{"formula": "GeS", "sg": "Imm2", "measured": "GeS (Pnma): volume 20.48 Å³/atom (diffraction)", "xc": "r2SCAN+rVV10", "remark": "doubtful: it relaxed to a cell whose proportions differ from the given one's by over 8%", "volume [Å3/atom]": 24}
{"formula": "Co2Fe2Mn3", "sg": "R3m", "xc": "SevenNet-l3i5 (machine-learned potential)", "volume [Å3/atom]": 11}
{"formula": "SiH8", "sg": "I-4m2", "case": "at 0.5 GPa", "xc": "LDA", "volume [Å3/atom]": 8}
{"formula": "AlGaSSe2", "sg": "Cc", "xc": "r2SCAN", "volume [Å3/atom]": 24}